PBEsol+DMFT run on Sr₂RuFeO₆ [C2/m], -0.5% [100] uniaxial strain finished: largest lasting moment of a d shell in the paramagnet = 4.596 μB, largest instantaneous moment of a d shell = 4.635 μB
HSE12s run on CuSn2 [Fm-3m], on the lattice of IrSn2 finished: computed band gap = 0.0 eV
PET-OMat-S (machine-learned potential) run on Ag₆Sn [R3̄m] finished: volume = 19 Å³ per atom
OFR2 run on Pb₂RuTaO₆ [P4/mmm], +2% biaxial strain parallel to (110) finished: magnetic moment = 0.1 μB per atom
PBEsol run on rutile SnO2 [P42/mnm] finished: bulk modulus = 190 GPa; vs experimental value: bulk modulus = 205 GPa
HSE06+D3(BJ) run on C₃H₅N₃O₈ [Cmc2₁] (remark: doubtful) finished: electron effective mass = 6.07 electron masses
SG4 run on RuAl₂ [I4/mmm], +1% axial strain along [001] at fixed cross-section finished: energy relative to the unstrained cell = 1.108 meV/atom, uniaxial stress, positive in tension = 2.719 GPa
PBEsol run on FePtNi₃ [Imm2], same cell size and shape as FeCoNi₃ finished: density of states within about 0.2 eV of the Fermi level = 1.056 states/eV per atom, spin polarisation near the Fermi level = -53.34 %, largest spin moment on one atom = 2.573 μB
MACE-MPA-0 (machine-learned potential) run on ordered CsAlSe₁.₅S₀.₅ [Pm] finished: volume = 38 Å³ per atom
PBEsol run on Sr3Ru2O7 [I4/mmm], -0.8% biaxial strain in the (001) plane (remark: doubtful) finished: energy relative to the unstrained cell = -0.687 meV/atom, mean in-plane stress, positive in tension = 1.093 GPa
r2SCAN+SOC run on Y4Ir7Pb6 [Im-3m] finished: density of states within about 0.4 eV of the Fermi level = 0.397 states/eV per atom
HSE06 run on CsHgN₃O₆ [R3], -4.5% biaxial strain parallel to (0001) (remark: doubtful: two programs disagree under PBEsol) finished: computed band gap = 2.7 eV
SevenNet-l3i5 (machine-learned potential) run on MgGa₂Te₄ [I422] finished: formation energy = -0.3 eV per atom
HSE06 run on MnRh5Cu2 [I4/mmm], +1.6% biaxial strain in the (100) plane, other dimensions held finished: magnetic moment = 0.4 μB per atom
HSE06+D3(BJ) run on C2H7N3O2 [P-1], at 3 GPa finished: volume = 7 Å³ per atom; vs experimental value: C2H7N3O2 (P-1) at ambient pressure: volume = 7.98 Å³/atom (293 K, diffraction)
LDA run on ScHfIrCo [F-43m], +2% biaxial strain in the (110) plane finished: magnetic moment = 0.1 μB per atom
LDA run on 1T-platinum diselenide, -1% [112̄0] uniaxial strain finished: density of states within about 0.2 eV of the Fermi level = 0.280 states/eV per atom, mean Fermi velocity = 4.567 10⁵ m/s, energy relative to the unstrained cell = 0.767 meV/atom, uniaxial stress, positive in tension = -1.203 GPa
LDA run on BaWP₃ [C2/m] (remark: doubtful: it includes the strain energy of another functional's geometry) finished: formation energy = -0.4 eV per atom
r²SCAN run on TiMnIrPd [P4₂/mmc] finished: transverse speed of sound in a polycrystal = 2.721 km/s, elastic Debye temperature = 370.2 K
r²SCAN run on Sr₂CrO₃H [Immm] (remark: not the ground state) finished: formation energy = -2.4 eV per atom
r²SCAN run on NbVMo₄ [P2₁/m], (001)-plane biaxial strain: +2.4%, cell clamped out of plane finished: density of states within about 0.4 eV of the Fermi level = 0.594 states/eV per atom, mean in-plane stress, positive in tension = 11.82 GPa
mBEEF run on Pt₂Cu₂Mn [R3̄m], same cell size and shape as Pt₂Cu₂Al finished: magnetic moment = 0.8 μB per atom
r²SCAN run on Ba₂MgWO₆ (barium magnesium tungstate) [I4/mmm] finished: volume = 13 Å³ per atom; vs experimental value: Ba2MgWO6 (Fm-3m): volume = 13.35 Å³/atom (diffraction)
r²SCAN run on Cu2InAlS2Se2 [P1], at 4.5 GPa finished: volume = 20 Å³ per atom
PET-OMat-S (machine-learned potential) run on Cr2Mn [C2/m], +3% biaxial strain in the (010) plane finished: energy relative to the unstrained cell = 20.84 meV/atom, mean in-plane stress, positive in tension = 9.732 GPa
rSCAN run on MgLuPd4In2 [R-3m], +1.5% uniaxial strain along [0001] finished: density of states within about 0.2 eV of the Fermi level = 0.356 states/eV per atom
PBEsol run on Ba₃SnTe₃S [Cm] finished: computed band gap = 1.3 eV
LDA run on ordered InP₀.₅As₀.₅ [P4̄m2] (remark: doubtful: the gap is so narrow that the bands may be crossed or inverted) finished: computed smallest direct gap = 0.102 eV
SevenNet-0 (machine-learned potential) run on ordered CaAuGa₁.₅Al₀.₅ [Cm] finished: formation energy = -0.6 eV per atom
HSE06 run on CrTi5HfN7 [R3m] finished: largest spin moment on one atom = 2.376 μB
MVS run on NaSeO₄ [P1̄] finished: electron effective mass = 1.37 electron masses
EAM (force field) run on Ti₂Ag₅ [I4/mmm], +1.5% axial strain along [100] at fixed cross-section finished: energy relative to the unstrained cell = 1.715 meV/atom, uniaxial stress, positive in tension = 1.987 GPa